DFT results

Q: What does HSE06 give for Si substituting for N (SiN) (next to 2 Ga and 2 In) in Ga4 In1 N5 [Imm2] (1 in 15)?
A: The computed widest gap near the Fermi level is 0.622 eV, the computed gap between filled and empty levels is 0.622 eV, the net spin moment of the cell is 1 μB and the largest spin moment on one atom is 0.234 μB.
Experimentally, Ga4 In1 N5 (alloy, P63mc) has a band gap of 2.58 eV (film, 51 nm, band-edge photoluminescence peak).

Task: estimate the HSE06 result for iridium incorporated on the bismuth sublattice in Ba2AlBiO6 [No. 225] (on 1 of 4 sublattice sites) (remark: doubtful: the moment doesn't fit the electron count, so bands are partly filled on this k-mesh).
Answer: computed widest gap near the Fermi level 1.471 eV, computed gap between filled and empty levels 0.000 eV, net spin moment of the cell 2.25 μB and largest spin moment on one atom 1.273 μB

Q: What does PBEsol give for Cd substituting for Ag in Rb3KAg2P2 [Pm] (1 in 8)?
A: The computed widest gap near the Fermi level is 0.961 eV and the computed gap between filled and empty levels is 0.000 eV.

Task: estimate the HSE06 result for K2NaLiTe2 [P-4m2].
Answer: computed widest gap near the Fermi level 3.037 eV and computed gap between filled and empty levels 3.037 eV

Task: estimate the HSE06 result for Ag substituting for Cu in delafossite CuGaO2 [R-3m] (25% Ag).
Answer: computed widest gap near the Fermi level 2.268 eV and computed gap between filled and empty levels 2.268 eV
As measured, undoped CuGaO2 (R-3m) has a band gap of 2.55 eV (powder, optical absorption).

Task: estimate the B3LYP result for N substituting for O (NO) (next to 2 H) in Fe1 H2 O5 P1 [C2/c] (10% N) (remark: not the ground state).
Answer: computed widest gap near the Fermi level 1.615 eV, computed gap between filled and empty levels 1.615 eV, net spin moment of the cell 9 μB and largest spin moment on one atom 3.974 μB

Task: estimate the HSE06@PBE result for a neutral O interstitial in YAuO2 [P63/mmc] (32-atom cell).
Answer: computed widest gap near the Fermi level 0.927 eV

Task: estimate the DD-PBE0 result for MgO2 [Pa-3].
Answer: computed widest gap near the Fermi level 8.395 eV and computed gap between filled and empty levels 8.395 eV
Experiment gives MgO2 (Pa-3) an optical gap of 4.41 eV (nanostructure, UV-Vis absorption).